DFT results

1. Ru4Cu3Ag (R-3m): GGA-PBEsol mean atomic volume 13 Å3/atom
2. hexagonal Ni₃Sn (P6₃/mmc): GGA-PBEsol mean atomic volume 12 Å3/atom [observed: volume 12.89 Å³/atom (diffraction)]
3. cubic CaPb₃ (Pm3̄m): GGA-PBE mean atomic volume 31 Å3/atom [observed: volume 29.25 Å³/atom (diffraction)]
4. monoclinic Li₂Ga₂S₃O (Pc): SevenNet-0 (machine-learned potential) mean atomic volume 18 Å3/atom
5. Sr2Ir3O8 (R-3m): GGA-PBEsol mean atomic volume 14 Å3/atom
6. SnGeSi10 (Cm): GGA-PBE mean atomic volume 22 Å3/atom
7. B2 NiAl: SevenNet-l3i5 (machine-learned potential) mean atomic volume 12 Å3/atom [observed: volume 11.96 Å³/atom (diffraction)]
8. monoclinic NaLiGe₂Si₂N₆ (Cm): GGA-PBE mean atomic volume 11 Å3/atom
9. L12 AgAu₃ (Pm3̄m): GGA-PBE mean atomic volume 18 Å3/atom
10. Sn2GeSi11C2 (Cm): GGA-PBE mean atomic volume 20 Å3/atom
11. HfSnSe3S (P1): MACE-MPA-0 (machine-learned potential) (remark: doubtful: it relaxed to a cell whose proportions differ from the given one's by over 8%) mean atomic volume 24 Å3/atom
12. Al2PAs (Pmc21): r²SCAN mean atomic volume 22 Å3/atom
13. Y2Sc5N7 (C2/m): GGA-PBE mean atomic volume 12 Å3/atom
14. MoO3 (P6/mmm): MACE-MPA-0 (machine-learned potential) mean atomic volume 16 Å3/atom [observed: MoO3 (Pnma): volume 12.69 Å³/atom (diffraction)]
15. monoclinic Ca₂Ti₃O₈ (C2/m): GGA-PBEsol mean atomic volume 12 Å3/atom
16. tetragonal AlIn₂GaN₄ (P4̄2m): r2SCAN+D3(BJ) mean atomic volume 13 Å3/atom
17. diamond-cubic Ge (Fd-3m): PET-OMat-S (machine-learned potential) mean atomic volume 24 Å3/atom [observed: volume 22.64 Å³/atom (298 K, diffraction)]
18. cubic MnNiAlSi (F4̄3m): PET-OMat-S (machine-learned potential) mean atomic volume 11 Å3/atom
19. monoclinic HfZr₂Se₅Te (Cm): PBE+D3(BJ) mean atomic volume 25 Å3/atom
20. monoclinic BiSbTe₃ (P2/m): PET-OMat-S+D3(BJ) (machine-learned potential) mean atomic volume 33 Å3/atom
21. tetragonal AlGaP₂ (P4̄m2): DFT-LDA mean atomic volume 20 Å3/atom
22. monoclinic KO3Cl (P21/m): PBEsol+D3(BJ) mean atomic volume 16 Å3/atom [observed: volume 17.05 Å³/atom (diffraction)]
23. hexagonal La₂O₃ (P3̄m1): SevenNet-l3i5+D3(BJ) (machine-learned potential) mean atomic volume 16 Å3/atom [observed: La2O3 (Ia-3): volume 18.62 Å³/atom (diffraction)]
24. B2 CsCl: GGA-PBEsol mean atomic volume 34 Å3/atom [observed: volume 35.04 Å³/atom (diffraction)]